First-principles data

trigonal MgCdZn₈Se₁₀ (space group P3m1), +3% equibiaxial strain in (10-10)
functional: PET-OMAD-S (machine-learned potential)
energy relative to the unstrained structure: 12.83 meV/atom
mean in-plane stress (negative in compression): 2.899 GPa

MnGa4 (space group Im-3m), +3% uniaxial strain along [111]
functional: DFT-PBEsol
DOS near E_F (about ±0.4 eV): 0.372 states/eV per atom
largest single-site spin moment (m_max): 1.274 Bohr magnetons
expt.: unstrained MnGa4 (cubic PtHg4 type, Im-3m): ordered moment = 0.8 μB (for Mn, 1.5 K, neutron powder diffraction)

orthorhombic ordered Sn₀.₁Ge₀.₉ (space group Imm2), uniaxial ε_[100] = +2.25%, ε_⊥ = 0
functional: CHGNet 0.3.0 (machine-learned potential)
energy relative to the unstrained structure: 2.010 meV/atom
uniaxial stress σ (positive in tension): 1.094 GPa

tetragonal ZnSn₂CuO₄ (space group P4mm)
functional: DFT-PBE
crystallographic density D_x: 5.432 g/cm³
mean NN distance: 2.094 Å
lattice constant a: 3.869 Å
c lattice constant: 8.789 Å
⟨d_NN⟩ (Cu site, 2-fold coordination): 2.041 Å

hexagonal CaGeH₄ (space group P-6m2)
functional: PET-MAD-S 1.6 (machine-learned potential)
remark: doubtful: it relaxed to a cell whose proportions differ from the given one's by over 8%
lowest ω_opt(Γ) (< 0 if imaginary): -661.7 cm-1

α-Zn₃V₂O₈, under biaxial strain of +2.4% in the (100) plane, other dimensions fixed
functional: SevenNet-0+D3(BJ) (machine-learned potential)
energy relative to the unstrained structure: 11.29 meV/atom
mean in-plane stress (negative in compression): 6.345 GPa

orthorhombic La₄Fe₃Sn₈ (space group Pmm2)
functional: DFT-PBE
average volume per atom: 25.6 Å^3/atom

cubic TiPtSi (space group F-43m), uniaxial ε_[001] = +1%, ε_⊥ = 0
functional: B3LYP
calculated direct band gap: 2.957 eV

monoclinic Pt₄Zn₃Si₃ (space group P2/m)
functional: PET-OMAD-S (machine-learned potential)
lowest ω_opt(Γ) (< 0 if imaginary): 68.25 cm-1

trigonal Nb₂Mo₂S₇Se (space group P3m1)
functional: PBE+D3(BJ)
E_f: -1.04 eV atom⁻¹

MgZnSnO4 (space group Imma), at 3 GPa
functional: DFT-PBEsol
remark: doubtful
harmonic average of the effective mass of holes over crystal directions: 1.532 mₑ

trigonal In₂AlNAs₂ (space group P3m1)
functional: DFT-r2SCAN
remark: doubtful: it includes the strain energy of another functional's geometry
E_f: -0.32 eV atom⁻¹

monoclinic Pb₃ZrTi₂O₉ (space group Cm)
functional: DFT-PBEsol
lattice constant a: 10.11 Å
unit-cell parameter b: 5.600 Å
c lattice constant: 6.974 Å
crystallographic density D_x: 8.024 g/cm³
mean NN distance: 2.011 Å
conventional unit-cell parameter β: 92.77 degrees

2H-Si₀.₅Ge₀.₅, -1.2% strain applied along the [11-20] axis
functional: PET-OMAD-S (machine-learned potential)
lowest ω_opt(Γ) (< 0 if imaginary): 67.57 cm-1

hexagonal Bi₂InGaO₆ (space group P-6m2), 6 GPa
functional: DFT-PBEsol
average volume per atom: 13.8 Å^3/atom

hexagonal GaN (space group P6₃/mmc), 1.5 GPa
functional: mBJ
harmonic average of the effective mass of holes over crystal directions: 2.005 mₑ
expt.: GaN (phase not stated) at ambient pressure: hole mass = 0.6 m_e (4 K)

rhombohedral Cs₂IrCl₃I₃ (space group R3m)
functional: DFT-PBEsol
DOS near E_F (about ±0.2 eV): 0.793 states/eV per atom

brucite-type H₂CdO₂, -0.8% equibiaxial strain in (0001)
functional: HSE06@PBE
calculated bandgap: 3.26 eV
expt.: H2CdO2 (P-3m1): band gap = 4.45 eV (nanostructure, 40 nm, optical absorption)

tetragonal Zr₃Si₅C₈ (space group P-4), +0.5% equibiaxial strain in (100)
functional: DFT (LDA)
c lattice constant: 8.988 Å
crystallographic density D_x: 4.370 g/cm³
mean NN distance: 1.942 Å
shortest C–X distance (X in the first shell): 1.887 Å
largest C–ligand distance in the first coordination shell: 2.151 Å
lattice strain perpendicular to the (100) planes: -0.572 %

rhombohedral Mn₃SnN (space group R-3m), 12 GPa
functional: DFT (LDA)
net magnetization: 0.00 μB/atom
expt.: Mn3SnN (perovskite, Pm-3m) at ambient pressure: saturation moment per atom = 0.396 μB (ferromagnetic, per Mn atom)

hexagonal Mo₃ReS₈ (space group P-6m2), 1 GPa
functional: PBE+D3(BJ)
lattice constant a: 3.135 Å
c lattice constant: 23.70 Å
crystallographic density D_x: 6.015 g/cm³
mean NN distance: 2.395 Å
shortest Re–X distance (X in the first shell): 2.394 Å
largest Re–ligand distance in the first coordination shell: 2.394 Å

rhombohedral MgLa₂BiO₆ (space group R-3), 8 GPa
functional: revPBE+D3(BJ)
average volume per atom: 13.5 Å^3/atom

SnCdZnO3 (space group P3m1)
functional: DFT-PBEsol
crystallographic density D_x: 6.294 g/cm³
mean NN distance: 2.104 Å
lattice constant a: 3.385 Å
c lattice constant: 18.32 Å
⟨d_NN⟩ (Sn site, 4-fold coordination): 2.304 Å

6H-SiC (space group P63mc), +0.8% biaxial strain in the (0001) plane
functional: PET-OMAD-S (machine-learned potential)
energy relative to the unstrained structure: 2.303 meV/atom
mean in-plane stress (negative in compression): 4.405 GPa